Crystal; Space group; System; Method; Remark; Result; experiment
chromium sesquiselenide; R-3c, no. 167; -; HSE06; -; atomic volume 20 Å3/atom; Cr2Se3 (R-3): volume = 19.49 Å³/atom (diffraction)
potassium lutetium oxide KLuO2; P63/mmc, no. 194; -; HSE06; -; "computed smallest valence-to-conduction band gap at the same k-point 5.335 eV; directionally averaged hole effective mass (harmonic mean) 1.163 m₀; GH 55.42 GPa; modulus of elasticity (Hill average) 138.4 GPa; second-order elastic constant C11 216.0 GPa; second-order elastic constant C12 57.64 GPa"; -
beryllium copper chloride BeCu2Cl4; I-42m, no. 121; at 4 GPa; PET-OMat-S (machine-learned potential); -; atomic volume 19 Å3/atom; -
Nb3W5; Im-3m; -; PBEsol; without LO-TO splitting; ω_max(Γ) 266 cm⁻¹; -
SrO2; Cmcm; -3% uniaxial strain along [100], other dimensions held; r2SCAN+D4; -; computed VBM–CBM gap 3.1 eV; -
Ti2PtAl3; P3m1; -; PBEsol; -; atomic volume 16 Å3/atom; -
ordered ZnSe0.75Te0.25; Cm, no. 8; -; PBEsol0; -; computed VBM–CBM gap 2.5 eV; -
cadmium lead fluoride CdPbF6; R-3, no. 148; using the CdRhF6 cell parameters; SevenNet-l3i5 (machine-learned potential); -; lowest zone-center optical phonon frequency (negative if imaginary) 80.39 cm⁻¹; -
Rb2InLaS4; P2/m; -; PBEsol; -; lowest zone-center optical phonon frequency (negative if imaginary) 54.22 cm⁻¹; -
intermetallic BaAg2Ga3; P6/mmm, no. 191; -; r2SCAN; -; atomic volume 21 Å3/atom; -
Ga3Al3P2Sb4; P3m1, no. 156; using the Ga3Al3P2As4 cell parameters; PBEsol; -; electronic DOS in a window of about ±0.4 eV centered on the Fermi energy 0.086 states/eV per atom; -
intermetallic TaZnGaMg; I-4m2, no. 119; using the TaZnGaAl cell parameters; HISS; -; "electronic DOS in a window of about ±0.2 eV centered on the Fermi energy 0.502 states/eV per atom; average electron speed at the Fermi level 5.067 10⁵ m/s"; -
Au2Al2S3Se; C2; on the lattice of Ag2Al2S3Se; PBEsol; without LO-TO splitting; ω_max(Γ) 410 cm⁻¹; -
SrInAs; P3m1; -; PBEsol; -; lowest zone-center optical phonon frequency (negative if imaginary) 104.6 cm⁻¹; -
D03 Fe3Ga; Fm-3m; at 2 GPa; HSE06; -; atomic volume 13 Å3/atom; Fe3Ga (Pm-3m) at ambient pressure: volume = 12.45 Å³/atom (diffraction)
Pb3Cd2S2Se3; R3m; -; vdW-DF3-opt1; -; E_f -0.6 eV per atom; -